Al5PAs4 (Imm2) was studied in PET-OMat-S (machine-learned potential), where its volume per atom equals 23 A^3/atom.
LuSc2TaO7 (C2221) was studied in PBEsol, where its volume per atom equals 12 A^3/atom.
NbTaCN (R3m, rhombohedral) was studied in SevenNet-l3i5 (machine-learned potential), where its volume per atom equals 11 A^3/atom.
Experiment gives HgS (F-43m) a volume of 25.05 Å³/atom (diffraction). wurtzite mercury(II) sulfide was studied in WC, where its volume per atom equals 26 A^3/atom.
ZnCdGeO$_{4}$ (Pmma, orthorhombic) was studied in PBE+D3(BJ), where its volume per atom equals 12 A^3/atom.
Within PBE, AlInPAs (R3m, rhombohedral) is found to have a volume per atom of 25 A^3/atom.
stannic sulfide (Fd$\bar{3}$m, cubic) was studied in PET-MAD-S 1.6 (machine-learned potential), where its volume per atom equals 24 A^3/atom.
GeSb$_{2}$S$_{2}$Te$_{2}$ (R3m, rhombohedral) was studied in rev-vdW-DF2, where its volume per atom equals 27 A^3/atom.
In the lab, GaAs (F-43m) shows a volume of 22.59 Å³/atom (diffraction). Within MACE-MPA-0 (machine-learned potential), WZ gallium monoarsenide is found to have a volume per atom of 24 A^3/atom.
Within PET-OMat-S (machine-learned potential), zinc silicon nitride (R$\bar{3}$m, rhombohedral) is found to have a volume per atom of 9 A^3/atom.
AlIn$_{2}$ScN$_{4}$ (P2/m, monoclinic) was studied in MACE-MPA-0 (machine-learned potential), where its volume per atom equals 12 A^3/atom.
MgLi$_{4}$ (C2/m, monoclinic) was studied in MEAM (force field), where its volume per atom equals 21 A^3/atom.
In experiments on ZnO (P63mc), the volume is 11.90 Å³/atom (298 K, diffraction). Within MACE-MPA-0 (machine-learned potential), zincite (zinc monoxide) is found to have a volume per atom of 12 A^3/atom.
Experimentally, PdSb2 (Pa-3) has a volume of 22.51 Å³/atom (diffraction). palladium diantimonide (C2/c, monoclinic) was studied in PBEsol, where its volume per atom equals 25 A^3/atom.
Within GFN1-xTB (tight binding), ordered In$_{0.75}$Ga$_{0.25}$N (P$\bar{4}$3m, cubic) is found to have a volume per atom of 16 A^3/atom.
Measurements on TiSe (Pnma) find a volume of 17.56 Å³/atom (diffraction). TiSe (Pnma) was studied in PBE, where its volume per atom equals 18 A^3/atom.
Within LDA, Ca3MgOF6 (Pmn21) is found to have a volume per atom of 13 A^3/atom.
Within PET-OMAD-S (machine-learned potential), Sb$_{4}$AsPS$_{4}$ (Cm, monoclinic) is found to have a volume per atom of 23 A^3/atom.
scandium orthoniobate (I4$_{1}$/a, tetragonal) was studied in MACE-MPA-0 (machine-learned potential), where its volume per atom equals 11 A^3/atom.
Within PET-OMat-S (machine-learned potential), W$_{3}$ZrO$_{8}$ (P1, triclinic) (remark: doubtful: it relaxed to a cell whose proportions differ from the given one's by over 8%) is found to have a volume per atom of 12 A^3/atom.
NiCo$_{2}$Si$_{6}$ (Immm, orthorhombic) was studied in PET-OMAD-S (machine-learned potential), where its volume per atom equals 13 A^3/atom.
Within PBEsol, Al$_{3}$Rh$_{2}$Ir (C2/m, monoclinic) is found to have a volume per atom of 13 A^3/atom.
B2 CoTi was studied in PBE, where its volume per atom equals 13 A^3/atom.
Within PBE+D3(BJ), MoNbS$_{4}$ (Cm, monoclinic) is found to have a volume per atom of 18 A^3/atom.
ordered Sn$_{0.75}$Si$_{0.25}$ (P$\bar{4}$m2, tetragonal) was studied in PBEsol, where its volume per atom equals 32 A^3/atom.
In the lab, AlAs (F-43m) shows a volume of 22.67 Å³/atom (diffraction). Within PBE, WZ aluminium arsenide is found to have a volume per atom of 24 A^3/atom.
When LiF (Fm-3m) is measured, the volume is 8.17 Å³/atom (diffraction). Within PBE, B2 lithium fluoride is found to have a volume per atom of 8 A^3/atom.
Within SevenNet-0 (machine-learned potential), KScSn2O6 (Pmm2) is found to have a volume per atom of 14 A^3/atom.
Cs$_{4}$NBr (P$\bar{4}$3m, cubic) was studied in r2SCAN, where its volume per atom equals 69 A^3/atom.
Al$_{2}$GaInP$_{4}$ (Cm, monoclinic) was studied in PET-OMat-S (machine-learned potential), where its volume per atom equals 22 A^3/atom.
In the lab, PbSO3 (P21/m) shows a volume of 14.77 Å³/atom (diffraction). Within SevenNet-l3i5 (machine-learned potential), lead sulphite (Pnma, orthorhombic) is found to have a volume per atom of 16 A^3/atom.
In the lab, WP2 (C2/m) shows a volume of 14.60 Å³/atom (diffraction). alpha-tungsten diphosphide was studied in PBEsol, where its volume per atom equals 14 A^3/atom.